First-principles data

UFe3B2 (space group P6/mmm), +3% biaxial strain in the (0001) plane by SCAN+rVV10 => V/N 10.7 A^3/atom [expt.: unstrained UFe3B2 (P6/mmm): volume 11.04 Å³/atom (diffraction)]
LaSH (space group P-6m2) by PBEsol+D3(BJ) => me* 0.38 m₀
SnZr2S3Se3 (space group R3) by r²SCAN+rVV10 => me* 0.55 m₀
BeGePSb (space group Cc) by HISS => V/N 20.7 A^3/atom